r2SCAN+rVV10 predicts that orthorhombic Pt1 S2 Sn1 [Pmn2_1, No. 31] has a V/N of 19 Å³ per atom.
r2SCAN+U predicts that Ni2CoMoO6 [Pna21] has a V/N of 11 Å³ per atom.
r2SCAN+rVV10 predicts that trigonal C1 Hf2 O2 [P-3m1, No. 164] has a V/N of 12 Å³ per atom.
r²SCAN gives rhombohedral Cu1 O6 Sc3 [R3, No. 146] a V/N of 11 Å³ per atom.
r²SCAN gives monoclinic vanadium dioxyfluoride [P2_1/c, No. 14] a V/N of 12 Å³ per atom.
r²SCAN predicts that tetragonal Be4 Li1 P3 [I4mm, No. 107] has a V/N of 14 Å³ per atom.
r2SCAN+rVV10 gives triclinic Ag2 Cu1 O4 Sb1 [P-1, No. 2] a V/N of 14 Å³ per atom.
r2SCAN+rVV10 predicts that tetragonal O10 Rh3 V2 [P4_2/mnm, No. 136] has a V/N of 10 Å³ per atom.
r2SCAN+rVV10 gives ScTi3N5 [Cm] a V/N of 11 Å³ per atom.
PBEsol predicts that tetragonal B2 Ni1 Os4 Sc2 V1 [P4/mbm, No. 127] has a V/N of 13 Å³ per atom.
Experimentally, P4S5 (P21/m) has a volume of 23.20 Å³/atom (diffraction). r2SCAN+rVV10 gives orthorhombic tetraphosphorus pentasulfide [P2_12_12_1, No. 19] a V/N of 27 Å³ per atom.
r²SCAN gives monoclinic Ba1 Co2 N2 Sn1 [P2_1/c, No. 14] a V/N of 18 Å³ per atom.
r²SCAN predicts that rhombohedral O6 Si1 W2 [R3m, No. 160] has a V/N of 13 Å³ per atom.
r2SCAN+U predicts that orthorhombic F5 Fe1 Mn1 [Pnma, No. 62] has a V/N of 13 Å³ per atom.
r²SCAN predicts that Ba3RuP3 [P1] has a V/N of 28 Å³ per atom.
r²SCAN gives cubic magnesium hexafluorosilicate [Pn-3, No. 201] a V/N of 12 Å³ per atom.